Computed values

| formula | symmetry | system | theory | remark | volume [Å³/atom] | measured |
|---|---|---|---|---|---|---|
| orthorhombic CdHgZn₂Se₂Te₂ | Pmm2 | 2 + 2 superlattice | PET-OMat-S+D3(BJ) (machine-learned potential) | - | 28.5 | - |
| monoclinic NiPtPd₂Si₄ | Pm | 1 + 1 superlattice | MACE-MPA-0 (machine-learned potential) | - | 14.2 | - |
| monoclinic PbSiSnGe | Pm | 2 + 2 superlattice | PET-OMAD-S (machine-learned potential) | - | 28.9 | - |
| Ag2Li4BiSb | P4/mmm | 1 + 1 superlattice | PET-MAD-S 1.6 (machine-learned potential) | doubtful: the cells may differ in a second way, such as a distortion that only some of them made, so their differences needn't come from the stated change | 18.4 | - |
| Cu2InGaO4 | P-6m2 | 2 + 2 superlattice | MACE-MPA-0 (machine-learned potential) | - | 13.0 | - |
| monoclinic FeCoPt₂B₄ | Pm | - | LDA | - | 9.1 | - |
| orthorhombic hafnium titanate | Pmma | 2 + 2 superlattice | SevenNet-l3i5 (machine-learned potential) | - | 12.9 | - |
| hexagonal Pd₂BiSn | P6̄m2 | - | r2SCAN | - | 21.3 | - |
| orthorhombic Cd₂Hg₂SeSTe₂ | Pmm2 | 1 + 1 superlattice | PBEsol | - | 30.5 | - |
| trigonal CaMg₂Sb₂ | P3̄m1 | - | r2SCAN | - | 28.5 | volume 28.51 Å³/atom (diffraction) |
| rock salt magnesium selenide | - | - | r2SCAN | - | 20.4 | - |
| HfZrSe2Te2 | C2/m | 2 + 2 superlattice | PBE+D3(BJ) | - | 26.7 | - |
| monoclinic Fe₂CoNiB₄ | Pm | 1 + 1 superlattice | SevenNet-0 (machine-learned potential) | - | 7.9 | - |
| Pd2AsPBr2 | P21 | - | PBE | - | 22.9 | - |
| hexagonal LaAg₂ | P6/mmm | - | AM05 | - | 23.5 | - |
| trigonal HfTi | P3̄m1 | 2 + 2 superlattice | PBEsol | - | 19.2 | - |